Calculated properties

Q: What does r²SCAN give for La2NiN3 (Immm, #71)?
A: The volume is 14.7 Å³ per atom.

Q: What does r²SCAN+rVV10 give for pyrite-type MgSe2 (Pa-3)?
A: The volume is 22.2 Å³ per atom.

Experimentally, Cu5As2 (Ibam) has a volume of 13.57 Å³/atom (diffraction).
Task: estimate the r²SCAN result for Cu5As2 (Ibam, #72).
Answer: volume 13.4 Å³ per atom

In experiments on TiAu2 (I4/mmm), the volume is 16.74 Å³/atom (diffraction).
Task: estimate the GGA-PBEsol result for TiAu2 (I4/mmm).
Answer: volume 16.4 Å³ per atom

Task: estimate the r²SCAN result for La3Pd4Zn7 (C2/m, #12).
Answer: volume 19.1 Å³ per atom

Task: estimate the r²SCAN+rVV10 result for GaSCl (Pca2_1, #29).
Answer: volume 23.6 Å³ per atom

Experiment gives LiDyO2 (P21/c) a volume of 13.18 Å³/atom (diffraction).
Q: What does r²SCAN0 give for LiDyO2 (Pnma, #62)?
A: The volume is 12.2 Å³ per atom.

Q: What does r²SCAN give for Sc2Ti2N3 (C2/m)?
A: The volume is 11.9 Å³ per atom.

Task: estimate the r²SCAN result for Y3Rh (Pnma, #62).
Answer: volume 27.3 Å³ per atom

Task: estimate the r²SCAN result for Na2Pd4Ga3 (Cmce, #64).
Answer: volume 17.1 Å³ per atom

Q: What does r²SCAN give for Ga3SiO6 (R-3)?
A: The volume is 10.1 Å³ per atom.

Task: estimate the r²SCAN+rVV10 result for Mo2Co3Si Laves phase.
Answer: volume 11.7 Å³ per atom

Q: What does GGA-PBEsol give for TiSnSi (C2/c, #15)?
A: The volume is 17.2 Å³ per atom.

Q: What does r²SCAN give for Ca4ZnO5 (R-3m)?
A: The volume is 12.8 Å³ per atom.

Task: estimate the r²SCAN result for ordered CuBSe0.5S1.5 (C2, #5).
Answer: volume 14.7 Å³ per atom

As measured, In2O(PO4) (P-1) has a volume of 12.28 Å³/atom (diffraction).
Task: estimate the r²SCAN result for In2O(PO4) (P-1, #2).
Answer: volume 12.5 Å³ per atom

Task: estimate the r²SCAN+rVV10 result for La2Te (Pnma, #62).
Answer: volume 33.0 Å³ per atom

Q: What does r²SCAN+rVV10 give for CsZnBr3 (C2/m, #12)?
A: The volume is 34.4 Å³ per atom.

Q: What does GGA-PBEsol give for Ru3Ge7 (Im-3m, #229)?
A: The volume is 16.1 Å³ per atom.

Task: estimate the r²SCAN+U result for SrNi2(AsO4)2 (I4_1cd, #110).
Answer: volume 11.7 Å³ per atom

Task: estimate the r²SCAN result for CaMgAl (Cmcm).
Answer: volume 24.3 Å³ per atom

Task: estimate the r²SCAN result for TlBi3O4Br2 (Amm2).
Answer: volume 21.3 Å³ per atom

Q: What does r²SCAN give for SrCa2O3 (P-3m1, #164)?
A: The volume is 14.8 Å³ per atom.

Q: What does r²SCAN give for LuHf4N5 (I4/m, #87)?
A: The volume is 11.8 Å³ per atom.

As measured, PtSn4 (Ccce) has a volume of 23.39 Å³/atom (diffraction).
Q: What does GGA-PBEsol give for PtSn4 (Ccce, #68)?
A: The volume is 23.5 Å³ per atom.

Q: What does r²SCAN+rVV10 give for ScIn2Te4 (R-3m)?
A: The volume is 33.9 Å³ per atom.

Q: What does r²SCAN give for Lu2ZrO5 (P-1, #2)?
A: The volume is 13.1 Å³ per atom.

Task: estimate the HSE result for LiLa2TaO6 (P2_1/c, #14).
Answer: volume 13.0 Å³ per atom

Measurements on MnB4 (C2/m) find a volume of 7.33 Å³/atom (diffraction).
Task: estimate the r²SCAN result for manganese tetraboride (Pnnm, #58).
Answer: volume 7.2 Å³ per atom

Q: What does r²SCAN+U give for SrFeSbO5 (Pbam, #55)?
A: The volume is 13.2 Å³ per atom.

Experiment gives ScVO4 (I41/amd) a volume of 11.79 Å³/atom (296 K, diffraction).
Q: What does r²SCAN give for zircon-type scandium orthovanadate?
A: The volume is 11.7 Å³ per atom.

Q: What does r²SCAN give for YIn2Sn (P4/mmm, #123)?
A: The volume is 25.1 Å³ per atom.